Simulation summary

Ge3C (P3m1, No. 156), at 12 GPa; DFT-PBE; mean density of states in a window of roughly ±0.2 eV centred on EF: 0.174 states/eV per atom
In5P4As (I-4m2, No. 119); LAK; hole effective mass (harmonic mean over directions): 0.193 m0
Pb2SSe (R-3m, No. 166), +4.5% biaxial strain in the (0001) plane; hybrid DFT (HSE06); computed min. direct gap: 0.758 eV; vs experiment: unstrained PbS0.5Se0.5 (alloy, Fm-3m): band gap 0.33 eV (300 K)
MnVP2 (P-3m1); PET-OMat-S (machine-learned potential); bulk modulus K: 146 GPa
Mn3MoO8 (P2/m, No. 10), -2% biaxial strain in the (001) plane; SevenNet-l3i5 (machine-learned potential); strain energy per atom: 5.000 meV atom⁻¹; mean in-plane normal stress in the tension-positive convention: -3.488 GPa
CdNaC12 (P6/mmm, No. 191); GFN1-xTB (tight binding); computed bandgap energy: 0.00 eV
InCuAgPd (P3m1, No. 156); RPBE (remark: doubtful); ⟨vF⟩: 7.844 10⁵ m/s
MgZn2S3 (P3m1); PBEsol+D3; formation energy: -1.07 eV per atom
Ta10Ge3Si3 (Fmm2, No. 42), +0.8% uniaxial strain along [100]; MACE-MPA-0 (machine-learned potential); strain energy per atom: 1.003 meV atom⁻¹; axial stress under uniaxial loading (tensile positive): 2.480 GPa
RuTiSr2O6 (P4/mmm, No. 123), -0.75% biaxial strain in the (001) plane; DFT-PBE; relative change in the (001) interplanar spacing: 0.498 %
MoTi (Imma, No. 74); PET-MAD-S 1.6 (machine-learned potential); volume per atom: 16.3 A^3/atom
In4GaP3Sb2 (R3m); WC; volume per atom: 28.4 A^3/atom
ZrNb3O8 (P2/m); DFT-PBEsol; mass density: 5.755 g/cc; average nearest-neighbor distance: 2.023 Å; lattice parameter a: 4.873 Å; lattice parameter b: 3.022 Å; cell parameter along the c axis: 9.756 Å; conventional unit-cell parameter β: 90.52 deg
baddeleyite-type titanium dioxide, -1.5% biaxial strain in the (010) plane, other dimensions held; DFT-PBEsol; conduction-band effective mass: 1.47 m0; vs experiment: unstrained TiO2 (anatase, I41/amd): electron mass 1 m_e (approximate)
strontium aluminum tantalate (Sr2AlTaO6) (P4/mmm, No. 123), at 6 GPa; DFT-PBEsol; volume per atom: 11.6 A^3/atom
Ag6STeI2 (C2, No. 5), -2.25% uniaxial strain along [001]; PET-OMAD-S (machine-learned potential); strain energy per atom: 0.712 meV atom⁻¹; axial stress under uniaxial loading (tensile positive): -0.430 GPa
AlInO3 (R-3, No. 148); mBJ; hole effective mass (harmonic mean over directions): 2.518 m0
SnZrHfS6 (P3m1, No. 156), -2% biaxial strain in the (0001) plane; PBE+D3(BJ); volume per atom: 21.3 A^3/atom
zirconium silicate (ZrSiO4) (P2_1, No. 4); DFT (r2SCAN); mass density: 5.052 g/cc; average nearest-neighbor distance: 1.784 Å; lattice parameter a: 5.001 Å; lattice parameter b: 4.808 Å; cell parameter along the c axis: 5.053 Å; conventional unit-cell parameter β: 97.34 deg; vs experiment: ZrSiO4 (phase not stated): density 4.7 g/cm³
WSSe (P-6m2), P-6m2 order with 5% unlike pairs; GFN1-xTB (tight binding); volume per atom: 17.9 A^3/atom
TaN (I41md); PET-OMat-S (machine-learned potential); volume per atom: 11.0 A^3/atom; vs experiment: TaN (P6/mmm): volume 11.31 Å³/atom (diffraction)
GaIn3P4 (Amm2, No. 38), -0.75% biaxial strain in the (001) plane; PET-MAD-S 1.6 (machine-learned potential); volume per atom: 24.1 A^3/atom
Zn2AsI (R3m), at 2 GPa; DFT (LDA); volume per atom: 24.0 A^3/atom
GaScN2 (P-4m2, No. 115), +3% uniaxial strain along [100]; DFT (LDA); hole effective mass (harmonic mean over directions): 1.281 m0; strain energy per atom: 6.208 meV atom⁻¹; axial stress under uniaxial loading (tensile positive): 5.136 GPa
HgPb3Se4 (R-3m, No. 166); PET-OMat-S (machine-learned potential); elastic modulus C11: 25.05 GPa; elastic modulus C12: 81.50 GPa; elastic modulus C13: 37.74 GPa; elastic modulus C33: 65.76 GPa; elastic modulus C44: -45.42 GPa
GaAl2Y3O9 (P-3m1, No. 164); DFT-PBE; mass density: 5.592 g/cc; average nearest-neighbor distance: 2.017 Å; lattice parameter a: 5.307 Å; cell parameter along the c axis: 6.506 Å; mean distance between the yttrium site and the 12 closest atoms: 2.655 Å
ZrO2 (P42/nmc), +1.2% biaxial strain in the (001) plane; rigid-ion Morse (force field) (remark: doubtful); minimum optical phonon frequency ω_min at the Γ point (imaginary modes negative): 407.2 cm-1
CoNi5Si2Ge (Amm2, No. 38), on the lattice of Pd5CoSi2Ge; DFT-PBEsol; mean density of states in a window of roughly ±0.2 eV centred on EF: 0.672 states/eV per atom
NaYNi2F8 (I422); DFT (r2SCAN); magnetic moment per atom: 0.33 Bohr magnetons per atom
ZrGeTiSiO8 (I-4m2, No. 119), at 10 GPa; MACE-MPA-0 (machine-learned potential); volume per atom: 10.8 A^3/atom
GaAlAs2 (Cm), +2% biaxial strain in the (001) plane; DFT (r2SCAN); lattice parameter a: 15.19 Å; lattice parameter b: 4.080 Å; cell parameter along the c axis: 9.432 Å; mass density: 4.374 g/cc; average nearest-neighbor distance: 2.463 Å; min. Al–1NN distance: 2.457 Å
NiMnFe (Fmm2, No. 42); DFT-PBE; mean density of states in a window of roughly ±0.4 eV centred on EF: 1.320 states/eV per atom; maximum spin magnetic moment on a single atom: 2.027 μ_B